Calculated properties

| formula | symmetry | case | method | remark | result | measured |
|---|---|---|---|---|---|---|
| Sr-substituted polar orthorhombic HfO2 with Sr on 3.12% of cation sites and 1.56% of the O sites vacant to compensate it | - | (111) film, -3% biaxial strain, one Hf31SrO63 SQS | DFT (PBEsol) | not checked against measurements | a-axis lattice constant 5.173 Å; lattice parameter b 4.971 Å; unit-cell edge c 5.017 Å | - |
| zinc blende GaN with Mg on 25% of the cation sites and Zr on 25% of the cation sites | - | stress-free, one quasi-random Ga24Mg12Zr12N48 cell | r2SCAN+rVV10 | not checked against measurements | a-axis lattice constant 4.666 Å | - |
| Pb2Mg2Ba | P4/nmm, No. 129 | - | DFT (r2SCAN) | - | cell parameter a 4.992 Å; unit-cell edge length c 12.279 Å | a = 5, c = 12.11 Å (CaBe2Ge2 type, X-ray diffraction) |
| Cu | Fm-3m, No. 225 | - | DFT (PBEsol) | - | cell parameter a 3.563 Å | a = 3.61 Å (cubic) |
| Yb-substituted polar orthorhombic Hf0.5Zr0.5O2 with Yb on 12.5% of cation sites and 3.12% of the O sites vacant to compensate it | - | zero stress, one Hf14Zr14Yb4O62 special quasirandom structure (SQS) | DFT (LDA) | not checked against measurements | a-axis lattice constant 5.187 Å; lattice parameter b 5.028 Å; unit-cell edge c 5.067 Å | - |
| perovskite SrHfO3 with 1 substitutional Y_Hf and 1 interstitial H in 8 formula units | - | most favorable arrangement found, cell and ions relaxed, space group P1, referred to pseudo-cubic axes a ≤ b ≤ c | r2SCAN+rVV10 | not checked against measurements | a-axis lattice constant 4.076 Å; b 4.099 Å; cell parameter along the c axis 4.134 Å; cell volume per formula unit 69.06 Å^3; mean metal–anion–metal bridging angle between octahedra 155.4 degrees; maximum deviation from 90° of the angles between lattice vectors 0.4 degrees | - |
| cherepanovite (RhAs) | - | c > a > b | DFT (r2SCAN) | - | cell parameter a 5.672 Å; b 3.614 Å; unit-cell edge length c 6.092 Å | a = 5.62, b = 3.58, c = 6 Å (diffraction, on the paper's own axes) |
| polar o-phase of HfO2 (Pca2₁) | - | (101) epitaxial film, in-plane biaxial strain +2% | DFT (LDA) | not checked against measurements | a-axis lattice constant 5.189 Å; lattice parameter b 5.077 Å; unit-cell edge c 5.008 Å | - |
| Ba-substituted polar orthorhombic Hf0.5Zr0.5O2 with Ba on 6.25% of cation sites and 3.12% of the O sites vacant to compensate it | - | (001) film, -2% biaxial strain, one Hf15Zr15Ba2O62 SQS | DFT (r2SCAN) | not checked against measurements | a-axis lattice constant 5.206 Å; lattice parameter b 4.950 Å; unit-cell edge c 5.205 Å | - |
| Be/Hf co-substituted wurtzite AlN with cation-site fractions of 16.7% Be and 16.7% Hf | - | zero stress, one Al32Be8Hf8N48 special quasirandom structure (SQS) | DFT (r2SCAN) | not checked against measurements | a-axis lattice constant 3.170 Å; unit-cell edge c 4.907 Å | - |
| wurtzite ZnO with Al on 12.5% of the cation sites and compensating vacancies on 6.25% of the cation sites | - | stress-free, one quasi-random Zn39Al6O48 cell | r2SCAN+rVV10 | not checked against measurements | a-axis lattice constant 3.205 Å; unit-cell edge c 5.139 Å | - |
| polar orthorhombic (Pca21) Hf0.5Zr0.5O2 with Al on 6.25% of the cation sites, Y on 6.25% of the cation sites and compensating vacancies on 3.12% of the O sites | - | stress-free, one quasi-random Hf14Zr14Al2Y2O62 cell | r2SCAN+rVV10 | not checked against measurements | a-axis lattice constant 5.232 Å; lattice parameter b 5.050 Å; unit-cell edge c 5.063 Å | - |
| perovskite modification of LaAlO3 | - | I4/mcm film in (001) orientation, strained -3% along both in-plane directions, a ≤ b in the pseudocubic basis | DFT (PBEsol) | not checked against measurements | a-axis lattice constant 3.666 Å; b 3.666 Å; cell parameter along the c axis 3.884 Å; cell volume per formula unit 52.19 Å^3; mean metal–anion–metal bridging angle between octahedra 169.4 degrees | - |
| Cu2LiSi | Fm-3m, No. 225 | - | DFT (r2SCAN) | - | cell parameter a 5.700 Å | a = 5.776 Å (diffraction) |
| (Zn, O)-codoped rock-salt Al0.75Sc0.25N with 8.33% of the cations replaced by Zn and 8.33% of the anions by O | - | zero stress, one Al32Sc12Zn4N44O4 special quasirandom structure (SQS) | DFT (r2SCAN) | not checked against measurements | a-axis lattice constant 4.195 Å | - |
| fcc La | Fm-3m | - | RPBE | the structure isn't fully relaxed; the lattice has imaginary phonons at 295 K in one or more functionals | cell parameter a 5.383 Å | a = 5.29 Å (fcc, 298 K) |
| Pca21 Y:HfO2 (6.25% Y on the cation sublattice, 1.56% compensating V_O on the O sublattice, dopants filling adjacent (001) cation planes in sequence) | - | unstrained Hf30Y2O63 supercell | DFT (LDA) | not checked against measurements | a-axis lattice constant 5.190 Å; lattice parameter b 4.995 Å; unit-cell edge c 5.022 Å | - |
| Fe-substituted polar orthorhombic Hf0.5Zr0.5O2 with Fe on 18.8% of cation sites and 4.69% of the O sites vacant to compensate it | - | zero stress, one Hf13Zr13Fe6O61 special quasirandom structure (SQS) | hybrid DFT (HSE06) | not checked against measurements; an electronic state is unsure | a-axis lattice constant 5.213 Å; lattice parameter b 5.021 Å; unit-cell edge c 5.057 Å | - |
| zinc blende AlN co-doped with 25% Mg and 8.33% Mo on the cation sites | - | zero stress, one Al32Mg12Mo4N48 special quasirandom structure (SQS) | DFT (PBEsol) | not checked against measurements | a-axis lattice constant 4.488 Å | - |
| In3S4 | Fd-3m | - | DFT (r2SCAN) | - | cell parameter a 11.050 Å | a = 10.724 Å (diffraction) |
| B3-type Al0.83Sc0.17N with Y at 8.33% cation-site occupancy | - | zero stress, one Al36Sc8Y4N48 special quasirandom structure (SQS) | DFT (r2SCAN) | not checked against measurements | a-axis lattice constant 4.526 Å | - |
| perovskite SrHfO3 with 2 Ba for Sr in 8 formula units | - | one quasi-random cell, stress-free, space group P21/m, pseudocubic axes a ≤ b ≤ c | DFT (LDA) | not checked against measurements | a-axis lattice constant 4.052 Å; b 4.057 Å; cell parameter along the c axis 4.075 Å; cell volume per formula unit 66.98 Å^3; mean metal–anion–metal bridging angle between octahedra 159.1 degrees; maximum deviation from 90° of the angles between lattice vectors 0.1 degrees | - |
| polar orthorhombic (Pca21) HfO2 with Al on 12.5% of the cation sites and F on 6.25% of the anion sites | - | stress-free, one quasi-random Hf28Al4O60F4 cell | DFT (r2SCAN) | not checked against measurements; a more distorted form of the stress-free polar phase is lower | a-axis lattice constant 5.281 Å; lattice parameter b 4.980 Å; unit-cell edge c 5.050 Å | - |
| NaCl-type Al0.67Sc0.33N with B substituting 2.08% of the cations | - | zero stress, one Al31Sc16BN48 special quasirandom structure (SQS) | DFT (LDA) | not checked against measurements | a-axis lattice constant 4.179 Å | - |
| Pd2Mg | Pnma, No. 62 | c > a > b | DFT (r2SCAN) | - | cell parameter a 5.471 Å; b 4.141 Å; unit-cell edge length c 8.096 Å | a = 5.442, b = 4.167, c = 8.013 Å (powder X-ray diffraction, on the paper's own axes) |
| zinc blende AlN co-doped with 12.5% Mg and 12.5% Ti on the cation sites | - | zero stress, one Al36Mg6Ti6N48 special quasirandom structure (SQS) | r2SCAN+rVV10 | not checked against measurements | a-axis lattice constant 4.432 Å | - |
| AlN:Lu (33.3 cat%), layered hexagonal structure with the layers fixed flat | - | epitaxially strained to the (0001) plane of the wurtzite phase at -2% biaxial strain, single Al32Lu16N48 SQS | DFT (r2SCAN) | not checked against measurements | a-axis lattice constant 3.249 Å; unit-cell edge c 4.953 Å | - |
| w-GaN | - | (0001) epitaxial film, in-plane biaxial strain +2% | DFT (r2SCAN) | not checked against measurements | a-axis lattice constant 3.247 Å; unit-cell edge c 5.135 Å | - |
| rutile TiO2 with 2 Ga_Ti and 1 V_O per 8-f.u. cell | - | most stable configuration found, (110)-oriented film coherently strained on IrO2, P1 symmetry, ideal rutile axes with a ≤ b | r2SCAN+rVV10 | not checked against measurements; for one orientation of the dopants | a-axis lattice constant 4.463 Å; b 4.488 Å; cell parameter along the c axis 3.161 Å; cell volume per formula unit 31.64 Å^3; maximum deviation from 90° of the angles between lattice vectors 1.9 degrees | - |
| wurtzite AlN doped with 8.33% B on the cation sites | - | (0001) film, -1% biaxial strain, one Al44B4N48 SQS | DFT (r2SCAN) | not checked against measurements | a-axis lattice constant 3.034 Å; unit-cell edge c 4.940 Å | - |
| LuSi | Cmcm, No. 63 | - | DFT (PBEsol) | - | cell parameter a 4.096 Å; b 10.1574 Å; unit-cell edge length c 3.7213 Å | a = 4.15, c = 3.75 Å (on the paper's own axes) |
| layered hexagonal (held flat) AlN with Gd on 25% of the cation sites | - | stress-free, one quasi-random Al36Gd12N48 cell | r2SCAN+rVV10 | not checked against measurements | a-axis lattice constant 3.460 Å; unit-cell edge c 4.544 Å | - |